Computed values

ordered MgS$_{0.8}$Se$_{0.2}$ (I4/mmm) / HSE06 / computed smallest direct gap 3.665 eV
Cu$_3$AgO$_2$ (P2) / HSE12 / computed smallest direct gap 2.145 eV
silver thioaluminate (R3m) / PBE0 / computed smallest direct gap 3.473 eV [experimental value: AgAlS2 (I-42d): band gap 3.13 eV (single crystal, room-temperature gap)]
Cs2SnCl5I (I4mm) / DD-r2SCANH / computed smallest direct gap 4.257 eV
LaY3Pd4O10 (Pm), +2.4% biaxial strain in the (001) plane / TASK / computed smallest direct gap 1.517 eV
Ba3Ti2O7 (Fmm2), -1.5% uniaxial strain along [010] / RS-DDH+SOC / computed smallest direct gap 4.505 eV
Cd2Mg2SeTe3 (R3m) / PBEsol0+SOC / computed smallest direct gap 2.243 eV
cubic ruthenium ditelluride, under 3 GPa pressure / HSEsol / computed smallest direct gap 0.948 eV
TlClBr2 (P1) / optB86b-vdW / computed smallest direct gap 1.576 eV
AgLiSO$_4$ (I-4) / DD-RSH-CAM / computed smallest direct gap 8.557 eV
magnesium orthogermanate (Fddd) / r2SCAN / computed smallest direct gap 3.988 eV [experimental value: Mg2GeO4 (spinel, Fd-3m): optical gap 5.1 eV (film, spectroscopic ellipsometry)]
CuIrSnS4 (Imma) / r2SCAN / computed smallest direct gap 0.969 eV
AsTeBr (P63mc), on the lattice of AsSeBr / DD-PBE0 / computed smallest direct gap 1.178 eV
orthorhombic tridymite (silicon(IV) oxide) (C222$_1$), uniaxial [001] strain of -2% / HSE06 / computed smallest direct gap 7.456 eV [experimental value: unstrained SiO2 (P42/mnm): optical gap 8.75 eV (single crystal, 290 K, optical absorption threshold)]
ditantalum pentoxide (Cmmm), (100)-plane biaxial strain: +3.6%, cell clamped out of plane / DD-RSH-CAM+SOC / computed smallest direct gap 4.932 eV [experimental value: unstrained Ta2O5 (Amm2): band gap 4.0 eV (powder, diffuse reflectance)]
Li3SbS4 (P-43m), +1% biaxial strain in the (001) plane, other dimensions held / HISS / computed smallest direct gap 2.965 eV
SnMg$_3$BaN$_4$ (Cm) / HSE06 / computed smallest direct gap 2.357 eV
ScNaO$_2$ (P6$_3$/mmc) / DD-PBE0+SOC / computed smallest direct gap 7.394 eV
TiSi$_4$C$_5$ (I-4), +3.6% biaxial strain parallel to (001) / r2SCANh / computed smallest direct gap 2.983 eV
BGaAl$_3$As$_5$ (Imm2) / B1WC / computed smallest direct gap 1.635 eV
AuBa$_2$O$_2$I (R-3m) / r2SCAN / computed smallest direct gap 2.519 eV
ordered Mg$_{0.5}$Zn$_{0.5}$Te (R3m) / PBEsol / computed smallest direct gap 1.312 eV
AsSeCl (P21/m) / rVV10 / computed smallest direct gap 1.099 eV
ordered In$_{0.8}$Al$_{0.2}$P (I-4m2) / r2SCAN / computed smallest direct gap 1.440 eV [experimental value: In0.8Al0.2P (P63mc): band gap 1.8 eV (nanostructure, 300 K, broad cathodoluminescence peak assigned to the shell)]
Li$_2$H$_4$O$_2$BrI (Pmm2), uniaxial [001] strain of -1% / DD-RSH-CAM / computed smallest direct gap 6.538 eV
Al3PAsSb (Cm), +4.5% shear strain between [010] and [001] / r2SCAN-L / computed smallest direct gap 0.979 eV
Cd$_5$Mg$_2$Se$_2$Te$_5$ (R3m) / HSE06 / computed smallest direct gap 1.299 eV
K2Te (Fm-3m), +1.5% uniaxial strain along [001] / PBEsol / computed smallest direct gap 2.192 eV
Zn$_6$MgSe$_6$Te (R3m) / HISS / computed smallest direct gap 1.671 eV
AlBN2 (Pmn21), at 4 GPa / WC / computed smallest direct gap 4.583 eV
Zn$_7$Se$_4$S$_2$Te (Cm), +5.4% shear, axes [001] and [010] / r2SCAN / computed smallest direct gap 1.417 eV
YSc3In2N6 (P3m1) / GW (G₀W₀@HSE06) / computed smallest direct gap 2.172 eV